LiPbSb2 [P-3m1] by r²SCAN => net spin moment 0.00 μ_B/atom
CsF5 [Imm2] by HSE => calculated VBM–CBM gap 4.46 eV
LuPd2Sc [Fm-3m], wavelength: 633, thickness: 10 by PBEsol, from the optical spectrum => intraband plasma energy ħω_p 6.43 eV
LiSb2Y [P4/nmm] by r²SCAN => crystallographic density Dx 5.72 g/cm3, decomposition energy ΔEd (compound minus competing phases) 24 meV per atom, DOS at the Fermi level 0.19 per eV per atom
Al3GaNi3Si2 [I-4m2], wavelength: 633, thickness: 10 by GGA-PBE => minimum plasma energy over polarizations 6.30 eV, width of the transparency window above the lowest plasmon 0.00 eV, 633 nm reflectivity 28 %, localised surface plasmon Q factor (−ε1/ε2) for 633 nm light 0.00, lightness in CIE L*a*b* colour space 66, colour coordinate a* 3
Cu3TaPdTe4 [P-43m], temperature: 300, bands: hse06, carriers: holes, doping: 19 by r2SCAN's bands fitted to HSE06's (with spin-orbit coupling) => Eg used (HSE06+SOC) 1.45 eV
Ga2ZnZr [P4/mmm] by r²SCAN => electrical resistivity at 300 K 7.7 μΩ-cm
Ti3Cd2 [I4/mmm] by isotropic Eliashberg theory in PBEsol => superconducting transition temperature from isotropic Eliashberg theory 0.1 K
IrLu2SiTe [R3m] by r²SCAN => crystallographic density Dx 10.22 g/cm3, decomposition energy ΔEd (compound minus competing phases) 6 meV per atom, E_coh 5.81 eV/atom, DOS at the Fermi level 0.37 per eV per atom
KBi(IO3)4 [Pnc2] by r2SCAN+rVV10 => average volume per atom 15.2 Å³/atom
O2Zr [P-43m] by r²SCAN (remark: without LO-TO splitting) => top zone-centre optical mode 722 cm⁻¹ [measured: O2Zr (monoclinic, P21/c): highest zone-centre phonon 753 cm⁻¹ (powder, Raman spectroscopy)]
HLaPdSi [P4/nmm] by r²SCAN => ΔEf -0.86 eV/atom
rhombohedral CdO4U, temperature: 600, doping: 20 by scattering in proportion to the density of states in r2SCAN with spin-orbit coupling => thermopower at 600 K for electron doping of 10²⁰ cm⁻³ in the DOS scattering model -477 μV/K, Seebeck coefficient α at 600 K for 10²⁰ cm⁻³ hole doping with relaxation time τ ∝ 1/DOS 364 μV/K
LaIn2I5 [Amm2] by derived from a calculation of effective masses (r2SCAN on HSE06+D3's structure, without spin-orbit coupling) => mean in-plane effective mass of holes mh* 0.32 mₑ
Ce3GeO8 [I-42m] by r²SCAN (remark: without LO-TO splitting) => top zone-centre optical mode 697 cm⁻¹
Y2BeGe2 [P4/mbm] by r²SCAN => crystallographic density Dx 5.46 g/cm3, decomposition energy ΔEd (compound minus competing phases) 220 meV per atom, E_coh 4.59 eV/atom, DOS at the Fermi level 0.29 per eV per atom
NbS3Se [P-1] by r2SCAN+rVV10 => calculated VBM–CBM gap 0.71 eV
LaPb2Tl [P4/mmm] by r²SCAN => Allen-Dynes logarithmic average frequency ωln calculated with the r2SCAN functional 7.4 meV, intrinsic London penetration depth calculated with r²SCAN 46 nm, ξ_clean (r²SCAN) 6337 nm, λep⟨(ħω)²⟩ with the r²SCAN functional 29 meV², clean-limit depairing current density 1 MA/cm²
Sr7W4O19 [C2/m] by r²SCAN => net spin moment 0.00 μ_B/atom
C49 HfSi2 [Cmcm] by r²SCAN => Allen-Dynes logarithmic average frequency ωln calculated with the r2SCAN functional 23.9 meV, λep⟨(ħω)²⟩ with the r²SCAN functional 229 meV²
IrCuBe2 [P4/mmm] by r²SCAN => r2SCAN electron-phonon resistivity at room temperature in the lowest-resistivity direction 6.24 μΩ-cm, resistivity anisotropy ρ_max/ρ_min (r2SCAN) 1.33, Ziman resistivity ρe-ph at T = 77 K (r²SCAN) 0.83 μΩ-cm, phonon-limited (1/ρ)(dρ/dT) at room temperature 0.42 % per K, τ_Drude (300 K, r2SCAN) 17.5 fs, Drude plasma frequency calculated with r2SCAN 6.42 eV
BaS2Sb2Se2 [P-1] by r²SCAN => average volume per atom 32.4 Å³/atom
Hg2BOF3 [Cm] by the Bethe-Salpeter equation (on r2SCAN's bands) => Eb^BSE (lowest singlet exciton) 0.521 eV, splitting between the lowest singlet and the lowest bright exciton 0.000 meV, energy difference ΔE between the first non-dark singlet state and the lowest singlet state 0.000 meV, total oscillator strength of the lowest bright exciton 5.60 per nm³, first bright exciton's oscillator strength in its most strongly absorbed polarisation 16.8 per nm³, exciton singlet–triplet splitting 392.0 meV
As3KMg4 [P4/mmm] by r2SCAN+rVV10 => average volume per atom 25.0 Å³/atom
NaNi3O5Zn [P-1] by r²SCAN => ΔEf -1.30 eV/atom
AsBa2I [R-3m] by phonons at Γ and the response to a field (r2SCAN+rVV10) => static permittivity entered in the AMSET transport calculation 11.7, effective phonon energy for polar optical scattering 18 meV
IScSe [Pmmn] by HSE => calculated min. direct gap 2.39 eV
Na5BrCl4 [R-3m] by DD-RSH-CAM with spin-orbit coupling => calculated difference between the lowest direct and fundamental band gaps (E_dir − Eg) in DD-RSH-CAM 0.00 eV
BaNa4P2 [R-3m] by r2SCAN+rVV10 => ΔEf -0.67 eV/atom
AsGePZn [I2_12_12_1] by r²SCAN => calculated Kane energy at the minimum direct band gap 4.82 eV, calculated absorption onset offset E_onset − Eg 0.14 eV
costibite CoSSb by r²SCAN => average volume per atom 17.0 Å³/atom [measured: volume 17.15 Å³/atom (diffraction)]
HfP2Zn [P3m1] by r²SCAN => ΔEf -0.76 eV/atom